Relaxed structures from a DFT study of interstitial Au in SnO2 (P42/mnm)

They can include metastable forms and reference structures, such as a clean host or a free molecule. Learned potentials proposed many of the starting structures, and made any amorphous part.

A periodic cell (AuO48Sn24, charge -1), relaxed in r2SCAN:
73
Lattice="9.5187 0 0 0 9.5187 0 0 0 9.6027" pbc="T T T"
Au 2.387 0.003 0.809
O 8.573 0.937 1.614
Sn 7.133 2.394 1.612
Sn 2.388 2.529 1.634
O 5.696 3.831 1.597
O 0.939 3.932 1.618
O 3.821 5.586 1.622
O 8.582 5.686 1.6
Sn 2.369 6.987 1.631
Sn 7.145 7.122 1.612
O 5.705 8.58 1.612
O 4.125 1.185 1.692
O 0.637 8.338 1.679
Sn 4.806 0.002 3.221
O 6.29 1.432 3.239
O 1.425 1.47 3.189
O 8.073 3.315 3.201
Sn 4.787 4.739 3.222
Sn 9.491 4.778 3.221
O 6.205 6.203 3.203
O 3.331 8.048 3.185
O 7.989 8.085 3.238
Sn 9.472 9.514 3.22
O 3.278 3.358 3.266
O 1.476 6.164 3.264
O 3.813 0.922 4.788
O 8.612 0.926 4.832
Sn 2.339 2.358 4.806
Sn 7.175 2.38 4.814
O 0.893 3.822 4.807
O 5.712 3.819 4.8
O 3.868 5.698 4.81
O 8.567 5.697 4.802
Sn 7.104 7.137 4.815
Sn 2.421 7.16 4.805
O 0.947 8.595 4.783
O 5.664 8.588 4.829
Sn 4.738 0.04 6.396
O 1.456 1.434 6.415
O 6.2 1.488 6.393
O 3.31 3.282 6.371
O 8.08 3.329 6.399
Sn 4.761 4.723 6.387
Sn 9.517 4.794 6.387
O 1.451 6.235 6.371
O 6.198 6.188 6.401
O 8.081 8.028 6.393
O 3.305 8.083 6.416
Sn 0.022 9.477 6.396
O 8.541 0.901 7.936
O 5.74 8.618 7.932
O 3.848 0.95 8.017
Sn 2.377 2.425 7.981
Sn 7.159 2.406 7.979
O 5.697 3.825 7.996
O 0.949 3.909 7.96
O 3.805 5.601 7.963
O 8.581 5.692 7.999
Sn 2.385 7.092 7.981
Sn 7.12 7.111 7.979
O 0.917 8.572 8.015
O 1.196 1.739 9.511
O 3.564 7.772 9.515
Sn 9.37 0.012 9.568
O 6.309 1.441 9.579
O 3.315 3.322 9.59
O 8.066 3.315 9.601
Sn 4.774 4.762 9.586
Sn 9.502 4.753 9.585
O 1.443 6.193 9.588
O 6.21 6.201 9.601
O 7.97 8.076 9.579
Sn 4.91 9.503 9.566

A periodic cell (AuO48Sn24, atomic moments summing to 0.9 μB), relaxed in r2SCAN:
73
Lattice="9.5187 0 0 0 9.5187 0 0 0 9.6027" pbc="T T T"
Au 2.387 0.002 0.805
O 8.578 0.934 1.611
Sn 7.138 2.399 1.611
Sn 2.391 2.544 1.637
O 5.694 3.829 1.598
O 0.938 3.936 1.618
O 3.821 5.581 1.62
O 8.585 5.688 1.599
Sn 2.368 6.973 1.635
Sn 7.14 7.118 1.611
O 5.7 8.583 1.61
O 4.112 1.176 1.675
O 0.65 8.347 1.666
Sn 4.804 0.002 3.22
O 6.285 1.432 3.231
O 1.437 1.468 3.175
O 8.072 3.311 3.202
Sn 4.792 4.74 3.223
Sn 9.486 4.777 3.222
O 6.206 6.207 3.203
O 3.32 8.051 3.172
O 7.995 8.084 3.23
Sn 9.474 9.515 3.219
O 3.285 3.354 3.266
O 1.472 6.166 3.264
O 3.813 0.918 4.786
O 8.615 0.927 4.827
Sn 2.341 2.357 4.806
Sn 7.17 2.378 4.813
O 0.896 3.82 4.805
O 5.708 3.82 4.803
O 3.865 5.699 4.807
O 8.57 5.697 4.804
Sn 7.108 7.139 4.813
Sn 2.418 7.161 4.805
O 0.947 8.599 4.783
O 5.662 8.588 4.826
Sn 4.738 0.037 6.396
O 1.46 1.434 6.417
O 6.198 1.485 6.395
O 3.311 3.28 6.375
O 8.079 3.326 6.397
Sn 4.758 4.728 6.388
Sn 0.001 4.789 6.388
O 1.449 6.237 6.375
O 6.199 6.191 6.398
O 8.081 8.031 6.395
O 3.301 8.083 6.417
Sn 0.022 9.48 6.396
O 8.543 0.905 7.936
O 5.736 8.612 7.933
O 3.846 0.939 8.029
Sn 2.377 2.422 7.983
Sn 7.158 2.412 7.977
O 5.693 3.826 7.997
O 0.949 3.904 7.969
O 3.807 5.609 7.97
O 8.585 5.69 7.998
Sn 2.382 7.094 7.983
Sn 7.121 7.104 7.978
O 0.917 8.582 8.028
O 1.204 1.728 9.529
O 3.555 7.784 9.53
Sn 9.354 0.013 9.565
O 6.314 1.443 9.58
O 3.313 3.316 9.592
O 8.069 3.312 9.6
Sn 4.778 4.758 9.586
Sn 9.499 4.757 9.586
O 1.444 6.2 9.59
O 6.208 6.204 9.601
O 7.965 8.074 9.58
Sn 4.927 9.503 9.564

A periodic cell (AuO48Sn24, net moment 1 μB), relaxed in HSE06 with forces of up to 0.18 eV/Å left:
73
Lattice="9.5187 0 0 0 9.5187 0 0 0 9.6027" pbc="T T T"
Au 2.387 0.002 0.804
O 8.582 0.93 1.61
Sn 7.138 2.396 1.614
Sn 2.39 2.56 1.641
O 5.692 3.829 1.601
O 0.931 3.935 1.618
O 3.828 5.582 1.62
O 8.586 5.688 1.601
Sn 2.369 6.957 1.639
Sn 7.14 7.121 1.614
O 5.696 8.587 1.609
O 4.093 1.154 1.673
O 0.67 8.369 1.664
Sn 4.802 0.001 3.222
O 6.282 1.435 3.228
O 1.444 1.473 3.174
O 8.069 3.31 3.202
Sn 4.789 4.743 3.224
Sn 9.489 4.774 3.223
O 6.21 6.208 3.203
O 3.314 8.046 3.172
O 7.997 8.082 3.227
Sn 9.476 9.516 3.22
O 3.284 3.352 3.265
O 1.473 6.168 3.263
O 3.817 0.915 4.787
O 8.614 0.927 4.824
Sn 2.346 2.359 4.808
Sn 7.162 2.378 4.809
O 0.894 3.821 4.806
O 5.702 3.828 4.804
O 3.866 5.698 4.808
O 8.576 5.689 4.805
Sn 7.117 7.139 4.809
Sn 2.413 7.158 4.807
O 0.942 8.602 4.785
O 5.663 8.589 4.823
Sn 4.739 0.034 6.394
O 1.462 1.438 6.413
O 6.2 1.487 6.393
O 3.309 3.281 6.378
O 8.071 3.319 6.396
Sn 4.758 4.736 6.39
Sn 0.002 4.781 6.39
O 1.45 6.236 6.378
O 6.207 6.197 6.396
O 8.08 8.029 6.393
O 3.298 8.078 6.414
Sn 0.021 9.483 6.393
O 8.545 0.903 7.936
O 5.734 8.613 7.934
O 3.852 0.933 8.029
Sn 2.377 2.42 7.979
Sn 7.154 2.407 7.976
O 5.691 3.831 7.998
O 0.945 3.902 7.972
O 3.813 5.611 7.974
O 8.587 5.686 7.999
Sn 2.382 7.096 7.979
Sn 7.125 7.109 7.976
O 0.911 8.586 8.028
O 1.227 1.709 9.53
O 3.532 7.804 9.532
Sn 9.341 0.012 9.561
O 6.313 1.45 9.583
O 3.309 3.313 9.592
O 8.068 3.309 9.6
Sn 4.776 4.759 9.589
Sn 9.502 4.758 9.588
O 1.448 6.203 9.59
O 6.21 6.207 9.6
O 7.965 8.068 9.582
Sn 4.94 9.504 9.559

A periodic cell (AuO48Sn24, charge -1), relaxed in HSE06 with forces of up to 0.12 eV/Å left:
73
Lattice="9.5187 0 0 0 9.5187 0 0 0 9.6027" pbc="T T T"
Au 2.387 0.004 0.806
O 8.576 0.934 1.612
Sn 7.134 2.392 1.615
Sn 2.388 2.543 1.639
O 5.694 3.83 1.6
O 0.933 3.931 1.618
O 3.827 5.587 1.623
O 8.584 5.687 1.602
Sn 2.37 6.974 1.635
Sn 7.144 7.124 1.614
O 5.702 8.583 1.61
O 4.11 1.165 1.695
O 0.653 8.357 1.681
Sn 4.806 0.001 3.224
O 6.29 1.434 3.237
O 1.43 1.475 3.191
O 8.071 3.315 3.202
Sn 4.784 4.742 3.222
Sn 9.494 4.776 3.221
O 6.208 6.203 3.203
O 3.327 8.043 3.187
O 7.989 8.082 3.236
Sn 9.472 9.515 3.222
O 3.277 3.358 3.267
O 1.479 6.164 3.264
O 3.818 0.92 4.79
O 8.61 0.925 4.83
Sn 2.343 2.359 4.808
Sn 7.169 2.381 4.81
O 0.891 3.824 4.808
O 5.706 3.826 4.801
O 3.87 5.696 4.812
O 8.573 5.69 4.803
Sn 7.111 7.136 4.81
Sn 2.417 7.158 4.807
O 0.941 8.597 4.785
O 5.666 8.589 4.828
Sn 4.739 0.037 6.393
O 1.458 1.44 6.411
O 6.202 1.491 6.39
O 3.309 3.284 6.372
O 8.072 3.323 6.399
Sn 4.762 4.729 6.39
Sn 9.517 4.787 6.389
O 1.452 6.232 6.372
O 6.206 6.194 6.399
O 8.078 8.025 6.39
O 3.303 8.077 6.413
Sn 0.022 9.48 6.393
O 8.541 0.897 7.936
O 5.739 8.62 7.932
O 3.853 0.946 8.013
Sn 2.377 2.424 7.977
Sn 7.155 2.402 7.979
O 5.696 3.829 7.997
O 0.944 3.909 7.962
O 3.81 5.601 7.965
O 8.582 5.688 7.999
Sn 2.384 7.092 7.977
Sn 7.124 7.114 7.979
O 0.91 8.575 8.011
O 1.216 1.725 9.509
O 3.542 7.787 9.514
Sn 9.359 0.011 9.564
O 6.307 1.448 9.582
O 3.312 3.319 9.591
O 8.066 3.312 9.6
Sn 4.773 4.762 9.589
Sn 9.504 4.754 9.587
O 1.445 6.197 9.588
O 6.211 6.205 9.6
O 7.971 8.069 9.58
Sn 4.922 9.504 9.561

A periodic cell (AuO48Sn24, net moment 1 μB), relaxed in DD-RSH-CAM with forces of up to 0.12 eV/Å left:
73
Lattice="9.5187 0 0 0 9.5187 0 0 0 9.6027" pbc="T T T"
Au 2.387 0.002 0.805
O 8.577 0.927 1.606
Sn 7.139 2.402 1.614
Sn 2.39 2.56 1.64
O 5.689 3.832 1.602
O 0.926 3.933 1.617
O 3.833 5.583 1.619
O 8.589 5.685 1.603
Sn 2.369 6.957 1.637
Sn 7.139 7.115 1.613
O 5.701 8.59 1.605
O 4.081 1.131 1.675
O 0.681 8.392 1.665
Sn 4.799 0.002 3.22
O 6.28 1.442 3.226
O 1.451 1.48 3.172
O 8.065 3.307 3.205
Sn 4.795 4.747 3.228
Sn 9.483 4.771 3.227
O 6.214 6.211 3.205
O 3.307 8.039 3.17
O 8 8.074 3.225
Sn 9.48 9.515 3.218
O 3.287 3.353 3.258
O 1.471 6.167 3.256
O 3.826 0.915 4.792
O 8.613 0.921 4.819
Sn 2.351 2.359 4.806
Sn 7.16 2.378 4.811
O 0.897 3.826 4.805
O 5.698 3.829 4.806
O 3.863 5.693 4.807
O 8.581 5.688 4.807
Sn 7.12 7.139 4.811
Sn 2.408 7.158 4.805
O 0.934 8.602 4.788
O 5.665 8.594 4.818
Sn 4.739 0.027 6.395
O 1.464 1.446 6.41
O 6.204 1.483 6.395
O 3.304 3.283 6.382
O 8.07 3.316 6.394
Sn 4.758 4.738 6.391
Sn 0.001 4.778 6.39
O 1.456 6.234 6.381
O 6.209 6.201 6.394
O 8.075 8.033 6.395
O 3.297 8.07 6.41
Sn 0.02 9.489 6.395
O 8.545 0.906 7.943
O 5.734 8.61 7.941
O 3.858 0.926 8.03
Sn 2.377 2.417 7.982
Sn 7.151 2.414 7.973
O 5.689 3.833 7.995
O 0.938 3.899 7.974
O 3.82 5.615 7.976
O 8.589 5.683 7.996
Sn 2.383 7.099 7.982
Sn 7.127 7.103 7.973
O 0.903 8.592 8.029
O 1.25 1.696 9.529
O 3.509 7.816 9.531
Sn 9.34 0.012 9.562
O 6.311 1.453 9.582
O 3.306 3.318 9.597
O 8.066 3.307 9.599
Sn 4.783 4.758 9.586
Sn 9.495 4.759 9.585
O 1.451 6.197 9.595
O 6.212 6.21 9.598
O 7.967 8.064 9.581
Sn 4.941 9.504 9.561

A periodic cell (AuO48Sn24, charge -1), relaxed in DD-RSH-CAM with forces of up to 0.15 eV/Å left:
73
Lattice="9.5187 0 0 0 9.5187 0 0 0 9.6027" pbc="T T T"
Au 2.388 0.005 0.808
O 8.57 0.931 1.609
Sn 7.136 2.4 1.615
Sn 2.39 2.551 1.64
O 5.69 3.832 1.603
O 0.925 3.929 1.617
O 3.834 5.589 1.622
O 8.587 5.685 1.605
Sn 2.369 6.966 1.636
Sn 7.142 7.117 1.614
O 5.707 8.586 1.606
O 4.088 1.135 1.696
O 0.675 8.389 1.679
Sn 4.803 0.001 3.224
O 6.286 1.442 3.234
O 1.44 1.482 3.187
O 8.066 3.311 3.206
Sn 4.792 4.747 3.229
Sn 9.486 4.771 3.227
O 6.213 6.207 3.206
O 3.317 8.036 3.184
O 7.994 8.074 3.232
Sn 9.476 9.516 3.221
O 3.281 3.36 3.261
O 1.475 6.161 3.258
O 3.827 0.92 4.795
O 8.608 0.92 4.826
Sn 2.349 2.359 4.807
Sn 7.164 2.38 4.813
O 0.895 3.828 4.807
O 5.702 3.827 4.804
O 3.866 5.692 4.811
O 8.577 5.689 4.807
Sn 7.115 7.136 4.813
Sn 2.411 7.158 4.806
O 0.932 8.597 4.788
O 5.669 8.594 4.823
Sn 4.739 0.03 6.394
O 1.459 1.448 6.408
O 6.205 1.486 6.393
O 3.304 3.287 6.377
O 8.071 3.319 6.395
Sn 4.761 4.734 6.39
Sn 9.517 4.782 6.388
O 1.456 6.23 6.376
O 6.207 6.197 6.396
O 8.074 8.03 6.392
O 3.301 8.069 6.409
Sn 0.021 9.487 6.394
O 8.539 0.902 7.941
O 5.74 8.615 7.937
O 3.86 0.936 8.017
Sn 2.378 2.421 7.978
Sn 7.151 2.41 7.973
O 5.693 3.831 7.992
O 0.938 3.904 7.965
O 3.819 5.608 7.969
O 8.585 5.685 7.995
Sn 2.382 7.095 7.978
Sn 7.128 7.106 7.973
O 0.902 8.583 8.014
O 1.246 1.702 9.51
O 3.51 7.81 9.515
Sn 9.35 0.013 9.562
O 6.305 1.455 9.581
O 3.31 3.325 9.596
O 8.065 3.308 9.597
Sn 4.782 4.76 9.585
Sn 9.496 4.756 9.583
O 1.447 6.191 9.593
O 6.212 6.208 9.597
O 7.973 8.062 9.58
Sn 4.931 9.502 9.56
